Compound & Symmetry & System & Method & Remark & Result & experimental value \\
\hline
K4ICl7 & P1, #1 & - & PET-OMAD-S (machine-learned potential) & - & shear modulus (VRH average) 4.67 GPa; E_VRH 12.38 GPa; highest phonon frequency at q = 0 for the cell used in the calculation 360.6 cm⁻¹; KCl2–KI2 mixing energy (C2/m endmembers as reference) 47.99 meV/atom; Voigt-Reuss-Hill Poisson ratio ν_VRH 0.325; polycrystalline longitudinal sound velocity 2.861 km s⁻¹ & - \\
Mg4CdSe5 & R3m, #160 & - & HSE06 hybrid DFT & - & calculated band gap 2.66 eV & - \\
Er2Ni2Sn & Immm, #71 & - & SevenNet-l3i5 (machine-learned potential) & not the ground state & minimum optical phonon frequency ω_min at the Γ point (imaginary modes negative) 84.19 cm⁻¹ & - \\
SnClBr3 & Cc, #9 & - & r2SCAN+D3(BJ) & - & formation energy from the elements -0.99 eV/atom & - \\
CsLiSe & P4/nmm, #129 & - & DFT (PBEsol) & - & harmonic mean of the directional hole effective masses 0.918 m₀; shear modulus (VRH average) 13.03 GPa; E_VRH 32.26 GPa; elastic stiffness c11 41.08 GPa; elastic stiffness c12 10.06 GPa & - \\
CdAgCl3 & P-31m, #162 & - & DFT (PBEsol) & - & electron effective mass m* 0.31 m₀ & - \\
Sr3PtO4 & I4/mmm, #139 & - & r2SCAN meta-GGA & - & minimum optical phonon frequency ω_min at the Γ point (imaginary modes negative) 11.50 cm⁻¹ & - \\
BaB2HfO6 & R-3, #148 & - & WC & - & calculated minimum direct band gap 4.705 eV & - \\
beta-gallium(II) sulfide & P6_3/mmc, #194 & +1.2% shear strain between [1-100] and [0001] & GW (G₀W₀@HSE06) & - & calculated minimum direct band gap 3.436 eV & unstrained GaS (P63/mmc): smallest direct gap 3.05 eV \\
Ta2Ru2RhCo3 & C2/m, #12 & - & HSE06 hybrid DFT & - & Debye temperature from elastic constants 477.5 K & - \\
YGaO2Te & P4mm, #99 & - & HSE06 hybrid DFT & - & elastic stiffness c44 31.89 GPa; Voigt-Reuss-Hill Poisson ratio ν_VRH 0.287; polycrystalline longitudinal sound velocity 5.306 km s⁻¹; S-wave velocity of the polycrystalline material 2.902 km s⁻¹; Debye temperature from elastic constants 367.4 K & - \\
CuAl3 & P-3m1, #164 & - & vdW-DF-cx & - & calculated band gap 0.00 eV & - \\
TaNiSi & C2/m, #12 & - & HSE03 & - & atomic volume 13.3 Å³/atom & - \\
Hf3ZrRh2 & P4/mmm, #123 & - & DFT (PBEsol) & - & minimum optical phonon frequency ω_min at the Γ point (imaginary modes negative) 62.09 cm⁻¹; phonon contribution to the basal-plane electrical resistivity at 300 K 29.13 micro-ohm cm; c-axis electron-phonon resistivity at 300 K 61.78 micro-ohm cm; electron-phonon interaction constant lambda 0.549; electronic mean free path at T = 300 K 4.020 nm & - \\
AgAlTe2 & I-42d & +0.8% uniaxial strain along [110] & r2SCAN meta-GGA & - & minimum optical phonon frequency ω_min at the Γ point (imaginary modes negative) 31.74 cm⁻¹; mean electronic dielectric constant ε_∞ 7.572; direction-averaged n(0) 2.752 & - \\
HfTiSn2 & P4/mmm & on the lattice of HfTiAl2 & HISS & - & DOS near E_F (about ±0.2 eV) 0.365 states/eV per atom; mean carrier speed at the Fermi energy 5.772 10⁵ m/s & - \\
Ga7AlN5As3 & P3m1, #156 & - & SevenNet-0 (machine-learned potential) & - & minimum optical phonon frequency ω_min at the Γ point (imaginary modes negative) 57.81 cm⁻¹ & - \\
Sc3TaO7 & C222_1, #20 & - & DFT (PBEsol) & - & formation energy from the elements -3.34 eV/atom & - \\
RbCuSe & P6_3/mmc, #194 & - & r2SCAN meta-GGA & - & electron effective mass m* 0.12 m₀ & - \\
diniobium carbide & P-3m1, #164 & +2.4% biaxial strain in the (10-10) plane, other dimensions held & SevenNet-0 (machine-learned potential) & without LO-TO splitting & ω_max(Γ) 510 cm⁻¹ & - \\
Ta4ZnC2S & P-6m2, #187 & - & DFT (PBEsol) & - & atomic volume 13.6 Å³/atom & - \\
NbNiCuAl & P6_3mc, #186 & - & rVV10 & - & calculated band gap 0.00 eV & - \\
KVOBr3Cl & P1, #1 & +1.5% biaxial strain in the (001) plane & r2SCAN meta-GGA & doubtful & total (electronic + ionic) dielectric constant 6.9 & - \\
CaScNi2As2 & P-3m1 & on the lattice of CaYNi2As2 & r2SCAN meta-GGA & - & average nearest-neighbor distance ⟨d_NN⟩ 2.558 angstrom; avg. NN distance at the Sc site (12 neighbors) 2.937 angstrom & - \\